Computed values

Cd2ZnSeTe2 (C222) by Stillinger-Weber (force field) (remark: doubtful: it relaxed to a cell whose proportions differ from the given one's by over 8%) → volume 27.9 Å³ per atom
PbHgAu₂Te₄ (I4̄2m) by r2SCAN → volume 34.3 Å³ per atom
PdAl2Se4 (I-42m) by LDA → volume 22.8 Å³ per atom
AlNaSi (P6̄m2) by HSE06 → volume 24.1 Å³ per atom [observed: AlNaSi (P4/nmm): volume = 21.03 Å³/atom (diffraction)]
CuAu₃ (I4/mmm), (100)-plane biaxial strain: +1.2% by EAM (force field) → volume 15.3 Å³ per atom [observed: unstrained CuAu3 (Pm-3m): volume = 15.76 Å³/atom (diffraction)]
ordered AuInTe₀.₅Se₁.₅ (P1) by r2SCAN → volume 29.0 Å³ per atom
ZnFr₂F₅ (P4/mmm) by PET-MAD-S 1.6 (machine-learned potential) → volume 20.5 Å³ per atom
Ir₂Nb (I4/mmm) by HSEsol → volume 15.2 Å³ per atom